First-principles data

MnSr2N2F2 in I4/mmm, #139, P = 10 GPa / GGA-PBE / volume 13.3 Å³ per atom
TaVMoO8 in P1, P1 order with 100% unlike pairs / GGA-PBEsol / volume 13.3 Å³ per atom
ordered PtGe0.375Si0.625 in Pm, #6, uniaxial [100] strain of +2% / GGA-PBEsol / density of states within about 0.4 eV of the Fermi level 0.278 states/eV per atom
AlGaInP3 in P3m1, #156 / GGA-PBE / hole mass (harmonic mean over directions) 0.284 m_e
Cd3Se2Te in Cmc21, -2.4% uniaxial strain along [100] / PET-OMAD-S+D3(BJ) (machine-learned potential) / lowest optical phonon at the zone centre (negative if imaginary) 25.06 cm⁻¹
L12 Ni3Ge in Pm-3m, #221 / r²SCAN / mean Fermi velocity 1.664 10⁵ m/s
Ni2Pt in P2/m, #10, biaxially strained by +1% in the (001) plane / EAM (force field) / energy relative to the unstrained cell 2.371 meV/atom / mean in-plane stress, positive in tension 3.117 GPa
ordered TlCl0.5Br0.5 in P4/mmm, #123 / WC / bulk modulus 31 GPa
LiSbO2 in R-3m, #166 / GGA-PBE / lattice constant a 3.378 Å / lattice constant c 15.76 Å / density 5.140 g/cm³ / mean distance to the nearest neighbour 2.343 Å
PdFe in R-3m, #166, ↑↓↑↓ spin stacking of (0001) planes / r²SCAN (remark: doubtful: it includes the strain energy of another functional's geometry) / energy relative to the ferromagnetic start 58.57 meV per Fe atom
W2TaN3 in R32, #155 / PET-OMat-S (machine-learned potential) / elastic constant C44 135.4 GPa / Poisson's ratio (Hill average) 0.293 / longitudinal speed of sound in a polycrystal 6.059 km/s / transverse speed of sound in a polycrystal 3.278 km/s / elastic Debye temperature 496.0 K
famatinite Cu3SbS4 in I-42m, #121, biaxially strained by +0.75% in the (001) plane / MACE-MPA-0 (machine-learned potential) / volume 20.0 Å³ per atom; vs lab value: unstrained Cu3SbS4 (I-42m): volume = 19.55 Å³/atom (diffraction)
ZrVSSe3 in P3m1, #156 / DFT-LDA / magnetic moment 0.18 μB per atom
NiAlLa2O6 in P4/mmm, #123 / GGA-PBEsol (remark: doubtful) / largest spin moment on one atom 0.161 μB
ordered CaTi0.5Zr0.5O3 in P4/mmm, #123 / GGA-PBE / elastic constant C33 320.8 GPa / elastic constant C44 75.20 GPa
hcp Zn, P = 10 GPa / GGA-PBEsol / calculated band gap 0.00 eV; vs lab value: Zn (P63/mmc) at ambient pressure: band gap = 0 eV (a metal, no gap)